Calculated properties

Calculations on GeSi7 in Amm2 (-0.5% uniaxial strain along [001]) with HSE06 yield a calculated minimum direct band gap of 1.242 eV.

With GLLB-SC, we obtain for Ga7BP8 in Pm (on the lattice of Ga7BAs8) a calculated minimum direct band gap of 1.507 eV.

With GW (G₀W₀@PBE), we obtain for cubic CdF2 a calculated minimum direct band gap of 6.192 eV. Measurements on CdF2 (Fm-3m) find a smallest direct gap of 8.4 eV.

With GGA-PBE, we obtain for trigonal ordered Sc0.5Ga0.5N in P3m1 a calculated minimum direct band gap of 2.172 eV.

Calculations on orthorhombic ordered Sn0.75Ge0.25O2 in Immm (+1.5% biaxial strain in the (100) plane, other dimensions held) with vdW-DF-C09 yield a calculated minimum direct band gap of 0.474 eV.

With PBEsol0, we obtain for CdHgSe2 in P-4m2 a calculated minimum direct band gap of 0.900 eV.

With GGA-PBEsol, we obtain for Na3WN3 in Cc a calculated minimum direct band gap of 1.691 eV.

Calculations on monoclinic LaLu2O6Y in Pm (+2% uniaxial strain along [100]) with revPBE yield a calculated minimum direct band gap of 3.607 eV.

Calculations on monoclinic Br3Cl3Cs2Ge2 in Cm (at 2 GPa) with HSE06@PBE yield a calculated minimum direct band gap of 0.618 eV.

With HSE06, we obtain for a 2D sheet of SbScSeTe2 a calculated minimum direct band gap of 1.651 eV.

With HSE06@PBE, we obtain for LaB3O6 in C2/c (+2.4% biaxial strain in the (001) plane) a calculated minimum direct band gap of 7.887 eV.

Calculations on monoclinic ordered Sn0.25Ge0.75Se in Pm (+1.5% biaxial strain in the (001) plane) with PBE0 yield a calculated minimum direct band gap of 2.003 eV.